Computed values

At the SevenNet-l3i5 (machine-learned potential) level, TaNb2Ni2Al7 (Cm) (pressurized to 16 GPa) shows an average volume per atom of 13.8 A^3/atom.

At the BLYP level, LiScRhSb (F-43m) shows a lowest zone-center optical phonon frequency (negative if imaginary) of 133.9 cm^-1.

According to PBEsol, Fe3CoPt4Ni4 (Pmm2) (shear strain of +5.4% between the [001] and [100] directions) has an average nearest-neighbor distance of 2.502 Å, a smallest first-neighbour distance of platinum of 2.490 Å and a longest Pt–neighbour distance in the first coordination sphere of 2.730 Å.

According to optB88-vdW, BaRuAs (P4/nmm) has an average volume per atom of 28.7 A^3/atom.

According to mTASK, LaAlSiO (P63mc) (pressurized to 2.5 GPa) has a me* of 0.29 m₀.

At the r2SCAN+D3(BJ) level, C24H22N2O4 (P-1) shows a unit-cell edge length a of 4.990 Å, a lattice parameter c of 16.14 Å, a ρ_calc of 1.429 g/cm3, an average nearest-neighbor distance of 1.154 Å, a smallest first-neighbour distance of hydrogen of 1.079 Å and a longest H–neighbour distance in the first coordination sphere of 1.094 Å.

According to HSEsol, Pb2MgGeS4 (Pmm2) has a computed band gap of 0.43 eV.

According to PBEsol, Ca3Mn2CoRu3As6 (F222) has an electronic DOS in a window of about ±0.4 eV centered on the Fermi energy of 0.592 states/eV per atom, a spin polarization around the Fermi energy of -26.04 % and a largest on-site spin moment of 1.967 Bohr magnetons.

At the r²SCAN level, Ag2HfSO6 (Fm-3m) (at 10 GPa) shows a me* of 0.35 m₀.

According to PBEsol, Hf2SiGeO8 (Cmmm) (remark: without LO-TO splitting) has an ω_max(Γ) of 827 cm^-1.

According to OFR2, hcp Al (P63/mmc) (remark: doubtful: the k-mesh, or the interpolation on it, may be too coarse) has an average volume per atom of 15.9 A^3/atom. Measurements on Al (Fm-3m) find a volume of 16.41 Å³/atom (diffraction).

According to r²SCAN, MoS3 (Imma) has an average volume per atom of 19.3 A^3/atom.

At the PBEsol level, NbMo2Pt2Ga6 (Cm) shows an electronic DOS in a window of about ±0.4 eV centered on the Fermi energy of 0.497 states/eV per atom.

According to TASK, NaAg2AlF6 (Fm-3m) (pressurized to 4.5 GPa) (remark: doubtful) has a hole effective mass (harmonic mean over directions) of 3.178 m₀.

According to PBEsol, Sc5SiTe4 (I4/m) (biaxially strained by +4.5% in the (001) plane, cell otherwise fixed) has an electronic DOS in a window of about ±0.2 eV centered on the Fermi energy of 0.633 states/eV per atom, an E(ε) − E(0) of 42.06 meV atom⁻¹ and a half-trace of the in-plane stress tensor (compression negative) of 5.395 GPa.

According to PBEsol, Mn2FeAs (F-43m) (+1% strain along the [111] axis, no transverse cell relaxation) has a net magnetic moment μ of 0.75 μB/atom.